Computed values

Ba3 Na1 O9 Ru2 [P-3m1], neutral native sodium interstitial, 30-atom cell by DFT-HSE06 => density of states within about 0.4 eV of the Fermi level 0.294 states/eV per atom
Pd2AuSn4 [R-3m], (10-11) surface, 3.7 Å film by DFT-PBEsol => density of states within about 0.2 eV of the Fermi level 0.704 states/eV per atom
Y2SiGeO7 [P43] by DFT (LDA) (remark: doubtful: it includes the strain energy of another functional's geometry) => energy of mixing from Y2Ge2O7 and Y2Si2O7 in the P43212 structure 1.977 meV/atom
cesium sodium iron chloride double perovskite, (110)-oriented surface, 10.9 Å film by DFT-r2SCAN => electron affinity 5.57 eV
Au2Bi3 [P63/mmc], neutral Bi vacancy (6-fold site), 30-atom cell, Au-rich by PET-OMat-S (machine-learned potential) => formation energy 0.76 eV
Al1 Ir4 [I4/m] by SevenNet-l3i5 (machine-learned potential) => bulk modulus 322 GPa
Pb7 S3 Se4 [C2/m] by DFT (LDA) (remark: doubtful: it includes the strain energy of another functional's geometry) => formation energy -0.52 eV per atom
Na2UO4 [Pbam], N substituting for O (5-fold site), 12.5% N by TASK (remark: doubtful) => net spin moment of the cell 1 μB
Ga1 P1 Sb1 Sr2 [P21/m], (010)-oriented surface, 8.8 Å film by DFT-HSE06 (remark: doubtful: it includes the strain energy of another functional's geometry) => surface energy 0.46 J/m²
Al3 Ca1 Ga3 Ir1 [P4mm] by DFT-HSE06 (remark: doubtful: it includes the strain energy of another functional's geometry) => energy of mixing from CaIrGa6 and CaIrAl6 in the P4/mmm structure -24.34 meV/atom
As4 Ca1 Hf1 Y2 [P2/m] by HSEsol => density of states within about 0.4 eV of the Fermi level 0.101 states/eV per atom
Hf1 O6 Pb1 Sr2 [P21/c], (010)-oriented surface, 8.8 Å film by vdW-DF-C09 => ionization energy 5.98 eV
TiSi2-type RuAl2, (010)-oriented surface, 6.0 Å film by MACE-MPA-0 (machine-learned potential) => surface energy 2.01 J/m²
Hf4NiSi [P4/mcc], neutral Hf vacancy, 24-atom cell by HISS => density of states within about 0.4 eV of the Fermi level 0.641 states/eV per atom
As6 Mg4 Rh7 [Im-3m], neutral magnesium-on-arsenic antisite, 34-atom cell by DFT-PBEsol => density of states within about 0.4 eV of the Fermi level 0.308 states/eV per atom
Mo3 Nb4 V2 [P-3m1], (10-10)-oriented surface, 15.5 Å film by HISS => calculated band gap 0.00 eV
Cs1 F6 La1 Sn1 [P321] by vdW-DF-cx => electron effective mass 3.03 electron masses
Al2 As3 Ga3 N2 [Cm], mercury substituting for aluminum (next to 2 N), 1 in 8 by DFT-PBEsol => lattice constant a 19.11 Å, lattice constant b 3.624 Å, lattice constant c 5.226 Å, mean distance from the doped site to its 2 nearest neighbours 2.462 Å, change in volume per atom 1.606 %
Bi1 Te2 [C2/m], neutral bismuth vacancy (site 1 of 2), 36-atom cell by r2SCAN+D3(BJ) => mean outward shift of the defect site's first shell of neighbours 0.015 Å, largest shift of a host atom 0.546 Å
Hg1 Mg3 Te4 [P-43m], bismuth substituting for tellurium, 1 in 16 by DFT-r2SCAN => lattice constant a 6.504 Å, mean distance from the doped site to its 4 nearest neighbours 2.846 Å, change in volume per atom 0.574 %
Ru2 V5 [C2/m], (100)-oriented surface, 4.6 Å film by optB88-vdW => work function 4.29 eV
tin(II) oxide (SnO) [Pca21] by vdW-DF => volume 23.7 Å³ per atom; vs experimental value: SnO (P4/nmm): volume = 17.48 Å³/atom (diffraction)
Ga2Al3N4P [R3m], neutral N vacancy (site 2 of 4), 30-atom cell, from the pure elements by DFT-r2SCAN => formation energy 3.37 eV
4H-stannic sulfide, selenium substituting for tin, 25% Se by DD-RSH-CAM => calculated widest gap near the Fermi level 1.406 eV, calculated gap between filled and empty levels 1.406 eV; vs experimental value: undoped SnS2 (4-layer polytype, P63mc): band gap = 2.22 eV (optical absorption)
Ba1 Ca1 Ni1 [P21/m], (010)-oriented surface, 6.2 Å film by DFT-PBEsol => surface energy 0.59 J/m²
Nb3Mn2Ru [P4/mmm] by DFT-HSE06 => density of states within about 0.4 eV of the Fermi level 0.401 states/eV per atom
Ca1 Ru1 Y2 [P4/mmm], (110)-oriented surface, 7.2 Å film by DFT-r2SCAN => surface energy 1.00 J/m²
Ga2 Mn1 S3 Te1 [P1], neutral gallium-on-tellurium antisite, 35-atom cell by DFT (LDA) => net spin moment of the cell 24 μB, largest spin moment on one atom 4.307 μB
Cd1 Mg2 O6 Te1 [R3], neutral magnesium vacancy (site 2 of 2), 40-atom cell by DFT-r2SCAN => net spin moment of the cell 2 μB, largest spin moment on one atom 0.177 μB
Ge1 Li2 Ra1 Se4 [I-42m], (100)-oriented surface, 7.0 Å film by DFT-r2SCAN => electron affinity 3.53 eV
Pb4 S5 Sn1 [I4/m], (110)-oriented surface, 6.6 Å film by DFT-r2SCAN => ionization energy 4.22 eV
Cl1 Cr2 I1 Se2 [Pmm2] by DFT-HSE06 => magnetic moment 1.00 μB per atom